Calculated properties

Sn2Pb3CdS6 [Pm, monoclinic], at 3 GPa by DFT-PBEsol (remark: without LO-TO splitting) -> highest zone-center phonon 257 cm-1
InSnBi [F-43m] by PBEsol+D3(BJ) -> density of states within about 0.2 eV of the Fermi level 0.397 states/eV per atom, mean Fermi velocity 7.384 10⁵ m/s, elastic constant C11 47.90 GPa, elastic constant C12 43.02 GPa, elastic constant C44 -4.84 GPa
Ge3Si11 [I-4m2, tetragonal] by DFT (r2SCAN) -> formation energy 0.01 eV/atom
Ag2CaSiS4 [I222, orthorhombic] by HISS -> computed band gap 1.96 eV
Pt4LaCa [F-43m, cubic] by WC -> density of states within about 0.2 eV of the Fermi level 0.748 states/eV per atom
tellurium (Te) [P3121, trigonal], uniaxial strain ∥ [0001]: +0.5% by QSGW -> computed smallest direct gap 1.165 eV [measured: unstrained Te (P3221): band gap 0.33 eV]
CaKCsH4 [I4mm, tetragonal] by hybrid DFT (HSE06) -> computed smallest direct gap 4.210 eV
SnHfSe2Te2 [P-3m1, trigonal] by HSE12s -> density of states within about 0.2 eV of the Fermi level 0.118 states/eV per atom
Al2NiCo [Cm, monoclinic], lattice fixed to that of PtNiAl2 by optB88-vdW -> magnetic moment 0.11 μB/atom
Tl2YLaTe2S2 [P2/m, monoclinic] by DSH -> computed band gap 1.30 eV
Pb2SrTl2Se4 [C2/m, monoclinic], lattice fixed to that of Cs2SrPb2Se4 by DFT-PBEsol (remark: without LO-TO splitting) -> highest zone-center phonon 163 cm-1
NiCuSb [P4/nmm, tetragonal] by DFT (r2SCAN) -> resistivity from phonons at 300 K (in the basal plane) 14.85 μΩ cm, resistivity from phonons at 300 K (along c) 14.76 μΩ cm, electron-phonon coupling constant λ 0.393, electrons' mean free path at 300 K 6.731 nm
Sn2Ir2Al [P-3m1, trigonal] by DFT-PBEsol (remark: without LO-TO splitting) -> highest zone-center phonon 290 cm-1
Co3Ba2S5 [Cmmm, orthorhombic] by DFT (r2SCAN) (remark: not the ground state) -> density of states within about 0.2 eV of the Fermi level 0.361 states/eV per atom, spin polarisation near the Fermi level -71.62 %, largest spin moment on one atom 2.144 μB
tetragonal hafnium oxide, biaxially strained by -2.4% in the (001) plane by DFT (LDA) -> computed band gap 4.57 eV [measured: unstrained HfO2 (phase not stated): band gap 6.0 eV]
NiAs-type BaO [P63/mmc], +2.4% uniaxial strain along [1-100] by B3LYP -> computed smallest direct gap 4.244 eV, energy relative to the unstrained cell 2.767 meV/atom, uniaxial stress, positive in tension 1.730 GPa [measured: unstrained BaO (NaCl type, Fm-3m): smallest direct gap 3.98 eV (single crystal, 2 K, direct gap at X point)]
ZrCa6Se8 [Fm-3m, cubic], biaxially strained by +1.2% in the (111) plane by DFT (r2SCAN) -> static dielectric constant 12.7
Nb2HfO4 [I41/amd, tetragonal] by PET-OMat-S (machine-learned potential) (remark: doubtful: this method may have relaxed the cell to another structure than the given one; without LO-TO splitting) -> highest zone-center phonon 628 cm-1
CdNaRbF6 [P312, trigonal] by DFT-PBEsol -> bulk modulus 20 GPa
NiCoIr2 [C2/m, monoclinic], uniaxial strain ∥ [100]: +1.5% by DFT (r2SCAN) -> lowest optical phonon at the zone centre (negative if imaginary) 107.2 cm⁻¹
CaCd2C3N6 [C2/m] by DFT-PBEsol (remark: doubtful: it relaxed to a cell whose proportions differ from the given one's by over 8%) -> electron effective mass 0.72 m_e
ZrPdSi [Pnma] by OFR2 (remark: doubtful: it includes the strain energy of another functional's geometry) -> formation energy -1.01 eV/atom
Sr2GeSiN4 [I-4, tetragonal] by DFT-PBEsol -> computed band gap 3.41 eV
ScSbO4 [Cmmm, orthorhombic] by PBEsol on HSE06 bands + spin-orbit coupling -> electron mobility at 300 K (mean over directions) 224.4 cm²/(V s), electron mobility at 300 K (in the strained plane, on average) 263.9 cm²/(V s), electron mobility at 300 K (normal to the strained plane) 145.6 cm²/(V s)